1. Zn2Sn2AsBi3 (C2): r2SCAN+D3(BJ)+SOC density of states within about 0.4 eV of the Fermi level 0.106 states/eV per atom
2. Ca2PdRh (Fm-3m): DFT (LDA) energy of formation -0.5 eV/atom
3. monoclinic ZnCd3Se3Te (Pm), -2.4% biaxial strain in the (010) plane: EV93 calculated band gap 1.4 eV
4. tetragonal digallium pentatelluride (I4/m), +2.4% biaxial strain in the (001) plane: MS2 calculated band gap 1.3 eV; vs experiment: Ga2Te5 (I4/m): smallest direct gap = 1.36 eV (film, optical absorption corrected for scattering)